| Formula | Symmetry | Case | Method | Result | experiment |
|---|---|---|---|---|---|
| palmierite-type strontium orthovanadate | - | -1.5% [1$\bar{1}$00] uniaxial strain | r²SCAN | lattice parameter a 5.562 Å; cell parameter along the c axis 20.23 Å; crystal density 4.484 g cm⁻³; avg. NN distance r$_{NN}$ 1.888 Å; distance from oxygen to the closest atom in its first coordination shell 1.700 Å; d$_{max}$ from O to its first coordination shell 1.718 Å | unstrained Sr3V2O8 (R-3m): a = 5.621, c = 20.1 Å (diffraction) |
| CrCo$_{2}$Ir$_{2}$ZnGa$_{2}$ | P4mm, tetragonal | - | r²SCAN | net spin moment 0.42 μB/atom | - |